Calculated properties

- Sn3Si5C4Ge4 (P3m1), at 7.5 GPa: r2SCAN meta-GGA change in volume -6.406 %
- monoclinic Na₂BiSbO₄ (C2), C2 chemical order, 67% hetero-pairs: MACE-MPA-0+D3(BJ) (machine-learned potential) volume 15 Å³/atom
- orthorhombic GaTa (Cmmm): MACE-MPA-0 (machine-learned potential) lowest optical phonon at the zone centre (negative if imaginary) 61.51 cm⁻¹
- MnCuSSe, two-dimensional structure: WC (remark: not the ground state) net magnetic moment 1.0 μB/atom
- zinc-blende GaAs, -1% biaxial strain parallel to (110): MACE-MPA-0 (machine-learned potential) volume 23 Å³/atom; vs experiment: unstrained GaAs (F-43m): volume = 22.59 Å³/atom (diffraction)
- monoclinic ordered Sn₀.₅Si₀.₅O₂ (P2), -2% biaxial strain parallel to (001): GLLB-SC theoretical smallest direct gap 5.502 eV
- orthorhombic PdNiGeSi (Pmn2₁): GGA-PBEsol density of states within about 0.2 eV of the Fermi level 0.281 states/eV per atom
- orthorhombic Ga₃AlP₂Bi₂ (Amm2): MACE-MPA-0 (machine-learned potential) (remark: doubtful: it relaxed to a cell whose proportions differ from the given one's by over 8%) shear modulus (Hill average) 20.46 GPa, Young's modulus (Hill average) 54.56 GPa, Poisson's ratio (Hill average) 0.334, longitudinal speed of sound in a polycrystal 3.805 km/s, transverse speed of sound in a polycrystal 1.902 km/s, elastic Debye temperature 213.7 K
- rhombohedral Mo₆SbS₈ (R3̄): GFN1-xTB (tight binding) volume 18 Å³/atom
- rhombohedral Mg₆ZnO₇ (R3̄m), +2% strain applied along the [112̄0] axis: r2SCAN meta-GGA hole mass (harmonic mean over directions) 1.689 m_e, energy relative to the unstrained cell 3.445 meV/atom, uniaxial stress, positive in tension 5.795 GPa
- 1T-Li₂MnO₂, +1% strain applied along the [0001] axis: SevenNet-l3i5 (machine-learned potential) volume 10 Å³/atom; vs experiment: unstrained Li2MnO2 (P-3m1): volume = 9.38 Å³/atom (diffraction)
- CuSr2CBr (P4mm), on the lattice of NaSr2CBr: GGA-PBE density of states within about 0.2 eV of the Fermi level 0.406 states/eV per atom
- hexagonal TaMoS₄ (P6̄m2): RPBE density of states within about 0.2 eV of the Fermi level 0.387 states/eV per atom
- cubic FePd (Pm3̄m): MEAM (force field) (remark: not the ground state) energy relative to the P3m1 structure 160.9 meV/atom
- rhombohedral Mg₂PBr (R3m), -2% biaxial strain parallel to (112̄0): HSE06@PBE theoretical band gap 1.1 eV
- Sr2HfTaO6 (I4/m): DFT-LDA density of states within about 0.2 eV of the Fermi level 0.213 states/eV per atom